DFT results

| Compound | Symmetry | Functional | Remark | Result | lab value |
|---|---|---|---|---|---|
| BaAu4Bi | F-43m | HISS | - | VRH Poisson's ratio 0.369 | - |
| SrGeS3 | Pm-3m | DFT (PBEsol) | - | VRH Poisson's ratio 0.291; longitudinal wave velocity of the polycrystalline aggregate 5.373 km/s; transverse acoustic velocity vT in polycrystalline form 2.917 km/s; θD from elastic constants 348.6 K | - |
| Y4RhAl | F-43m | DFT (PBEsol) | - | VRH Poisson's ratio 0.292 | - |
| BaAuGa | P213 | DFT (PBEsol) | - | VRH Poisson's ratio 0.362; longitudinal wave velocity of the polycrystalline aggregate 3.005 km/s; transverse acoustic velocity vT in polycrystalline form 1.399 km/s; θD from elastic constants 155.6 K | - |
| FeCoNi6 | Fm-3m | EAM (force field) | - | VRH Poisson's ratio 0.308; longitudinal wave velocity of the polycrystalline aggregate 5.566 km/s; transverse acoustic velocity vT in polycrystalline form 2.930 km/s; θD from elastic constants 438.7 K | - |
| LaCrF6 | Fm-3m | DFT (PBEsol) | - | VRH Poisson's ratio 0.337 | - |
| LaSm3N4 | Pm-3m | DFT (PBEsol) | - | VRH Poisson's ratio 0.257; longitudinal wave velocity of the polycrystalline aggregate 5.306 km/s; transverse acoustic velocity vT in polycrystalline form 3.035 km/s; θD from elastic constants 397.6 K | - |
| SrRhAs | P213 | DFT (PBEsol) | - | VRH Poisson's ratio 0.400; longitudinal wave velocity of the polycrystalline aggregate 4.061 km/s; transverse acoustic velocity vT in polycrystalline form 1.655 km/s; θD from elastic constants 197.0 K | - |
| Ca3ZnN | Pm-3m | HSE06 hybrid DFT | - | VRH Poisson's ratio 0.214; longitudinal wave velocity of the polycrystalline aggregate 5.822 km/s; transverse acoustic velocity vT in polycrystalline form 3.511 km/s; θD from elastic constants 404.0 K | - |
| A15 V3Pt | - | HSE03 | - | VRH Poisson's ratio 0.289; longitudinal wave velocity of the polycrystalline aggregate 6.181 km/s; transverse acoustic velocity vT in polycrystalline form 3.366 km/s; θD from elastic constants 469.0 K | - |
| B2 ScAl | Pm-3m | r2SCAN meta-GGA | - | VRH Poisson's ratio 0.256 | - |
| Mg6NiO8 | Fm-3m | HSE12 | - | VRH Poisson's ratio 0.203; longitudinal wave velocity of the polycrystalline aggregate 9.071 km/s; transverse acoustic velocity vT in polycrystalline form 5.535 km/s; θD from elastic constants 858.5 K | - |
| Sr2ZrMnO6 | Fm-3m | DFT (PBEsol) | not the ground state | VRH Poisson's ratio 0.258; longitudinal wave velocity of the polycrystalline aggregate 7.487 km/s; transverse acoustic velocity vT in polycrystalline form 4.276 km/s; θD from elastic constants 614.4 K | - |
| CuInCl4 | I-4 | DFT (PBEsol) | doubtful: two programs disagree under PBEsol | VRH Poisson's ratio 0.202 | - |
| KLaTa2O6 | Fm-3m | DFT (PBEsol) | - | VRH Poisson's ratio 0.325 | - |
| Sb2Te2SeS | P-1 | r2SCAN meta-GGA | - | VRH Poisson's ratio 0.277; longitudinal wave velocity of the polycrystalline aggregate 1.892 km/s; transverse acoustic velocity vT in polycrystalline form 1.051 km/s; θD from elastic constants 109.6 K | - |
| Cs4IrS3O | P1 | r2SCAN meta-GGA | not the ground state | VRH Poisson's ratio 0.318; longitudinal wave velocity of the polycrystalline aggregate 2.398 km/s; transverse acoustic velocity vT in polycrystalline form 1.238 km/s; θD from elastic constants 129.1 K | - |
| Ta2MoFe | Fm-3m | DFT (PBEsol) | - | VRH Poisson's ratio 0.298; longitudinal wave velocity of the polycrystalline aggregate 5.337 km/s; transverse acoustic velocity vT in polycrystalline form 2.862 km/s; θD from elastic constants 385.2 K | - |
| K2SBr6 | Fm-3m | DFT (PBEsol) | - | VRH Poisson's ratio 0.292; longitudinal wave velocity of the polycrystalline aggregate 2.662 km/s; transverse acoustic velocity vT in polycrystalline form 1.443 km/s; θD from elastic constants 155.5 K | - |
| NaAg3ZrSe4 | P-43m | BLYP | - | VRH Poisson's ratio 0.302; longitudinal wave velocity of the polycrystalline aggregate 2.896 km/s; transverse acoustic velocity vT in polycrystalline form 1.543 km/s; θD from elastic constants 163.8 K | - |
| V2ZrCrN4 | Pmmm | DFT (PBEsol) | doubtful | VRH Poisson's ratio 0.273; longitudinal wave velocity of the polycrystalline aggregate 8.335 km/s; transverse acoustic velocity vT in polycrystalline form 4.660 km/s; θD from elastic constants 731.8 K | - |
| Mg3HgSe4 | P-43m | r2SCAN meta-GGA | - | VRH Poisson's ratio 0.350; longitudinal wave velocity of the polycrystalline aggregate 3.994 km/s; transverse acoustic velocity vT in polycrystalline form 1.917 km/s; θD from elastic constants 214.0 K | - |
| SrSnF6 | Fm-3m | PBEsol+D3(BJ) | - | VRH Poisson's ratio 0.335 | - |
| BaNiSb | P213 | DFT (PBEsol) | - | VRH Poisson's ratio 0.349; longitudinal wave velocity of the polycrystalline aggregate 3.573 km/s; transverse acoustic velocity vT in polycrystalline form 1.720 km/s; θD from elastic constants 193.2 K | - |
| FeMnPtPd2Ni3 | Pm | r2SCAN meta-GGA | - | VRH Poisson's ratio 0.311; longitudinal wave velocity of the polycrystalline aggregate 5.133 km/s; transverse acoustic velocity vT in polycrystalline form 2.687 km/s; θD from elastic constants 379.4 K | - |
| A15 Mo3Si | Pm-3n | DFT (PBEsol) | - | VRH Poisson's ratio 0.278; longitudinal wave velocity of the polycrystalline aggregate 7.055 km/s; transverse acoustic velocity vT in polycrystalline form 3.910 km/s; θD from elastic constants 533.5 K | Debye temperature 560 K (polycrystal, calorimetric, low-temperature specific heat) |
| CoNi3 | Imm2 | DFT (PBEsol) | - | VRH Poisson's ratio 0.315; longitudinal wave velocity of the polycrystalline aggregate 6.238 km/s; transverse acoustic velocity vT in polycrystalline form 3.243 km/s; θD from elastic constants 494.8 K | - |
| fcc La | Fm-3m | DFT (PBEsol) | - | VRH Poisson's ratio 0.189; longitudinal wave velocity of the polycrystalline aggregate 2.885 km/s; transverse acoustic velocity vT in polycrystalline form 1.786 km/s; θD from elastic constants 181.4 K | Poisson's ratio 0.28 (fcc, polycrystal, derived from measured elastic moduli), Debye temperature 132 K (fcc); La (P63/mmc): longitudinal speed of sound 2.69 km/s; La (α, P63/mmc): transverse speed of sound 1540 m/s |
| MgCd3Te4 | P-43m | r2SCAN meta-GGA | - | VRH Poisson's ratio 0.343; longitudinal wave velocity of the polycrystalline aggregate 3.355 km/s; transverse acoustic velocity vT in polycrystalline form 1.639 km/s; θD from elastic constants 167.8 K | - |
| Sc4ZrTaCo6 | I4/mmm | r2SCAN meta-GGA | - | VRH Poisson's ratio 0.249; longitudinal wave velocity of the polycrystalline aggregate 5.569 km/s; transverse acoustic velocity vT in polycrystalline form 3.220 km/s; θD from elastic constants 426.2 K | - |
| TiMnRhGe | F-43m | DFT (PBEsol) | - | VRH Poisson's ratio 0.294; longitudinal wave velocity of the polycrystalline aggregate 6.446 km/s; transverse acoustic velocity vT in polycrystalline form 3.479 km/s; θD from elastic constants 492.9 K | - |
| V3CrAl5 | Imm2 | DFT (PBEsol) | - | VRH Poisson's ratio 0.365; longitudinal wave velocity of the polycrystalline aggregate 6.382 km/s; transverse acoustic velocity vT in polycrystalline form 2.941 km/s; θD from elastic constants 410.2 K | - |